{"compound": "MgO", "system": "at 9 GPa", "method": "DFT-PBEsol", "bulk elastic modulus [GPa]": 194, "measured": "MgO (Fm-3m) at ambient pressure: bulk modulus = 160.3 GPa (ground-state structure, not zinc-blende)"}
{"compound": "half-Heusler MgCuBi", "space_group": "F-43m", "method": "PET-OMAD-S (machine-learned potential)", "bulk elastic modulus [GPa]": 59}
{"compound": "MgGeO3 ilmenite", "method": "PET-OMAD-S (machine-learned potential)", "bulk elastic modulus [GPa]": 174, "measured": "bulk modulus = 195 GPa (ilmenite)"}
{"compound": "AlB2-type ZrB2", "system": "at 10 GPa", "method": "DFT (LDA)", "bulk elastic modulus [GPa]": 299, "measured": "ZrB2 (P6/mmm) at ambient pressure: bulk modulus = 218 GPa"}
{"compound": "TaVN2", "space_group": "P-6m2", "method": "DFT-PBEsol", "bulk elastic modulus [GPa]": 351}
{"compound": "alpha-MgH2", "space_group": "P42/mnm", "method": "DFT-PBEsol", "bulk elastic modulus [GPa]": 52, "measured": "bulk modulus = 45 GPa (TiO2 type)"}
{"compound": "VFeP", "space_group": "F-43m", "method": "DFT-PBEsol", "bulk elastic modulus [GPa]": 235}
{"compound": "fluorite-type SrF2", "method": "DFT-PBEsol", "bulk elastic modulus [GPa]": 74, "measured": "bulk modulus = 69.1 GPa (isothermal, piston-cylinder compression)"}
{"compound": "Na4ICl3", "space_group": "Pm-3m", "method": "DFT-PBEsol", "bulk elastic modulus [GPa]": 22}
{"compound": "NbZn2", "space_group": "Fd-3m", "method": "DFT-PBEsol", "bulk elastic modulus [GPa]": 160}
{"compound": "Al4PAs3", "space_group": "I-42m", "method": "DFT-PBEsol", "bulk elastic modulus [GPa]": 76}
{"compound": "Hf3ScB8", "space_group": "P6/mmm", "method": "DFT-PBEsol", "bulk elastic modulus [GPa]": 250}
{"compound": "InBN2", "space_group": "P-4m2", "method": "PET-OMAD-S (machine-learned potential)", "bulk elastic modulus [GPa]": 213}
{"compound": "Pt2Al3", "space_group": "P-3m1", "method": "DFT-PBEsol", "bulk elastic modulus [GPa]": 167}
{"compound": "NiCuAl2", "space_group": "P4/mmm", "method": "DFT-r2SCAN", "bulk elastic modulus [GPa]": 156}
{"compound": "YLuP2O8", "space_group": "I-4m2", "method": "PET-OMAD-S (machine-learned potential)", "bulk elastic modulus [GPa]": 137}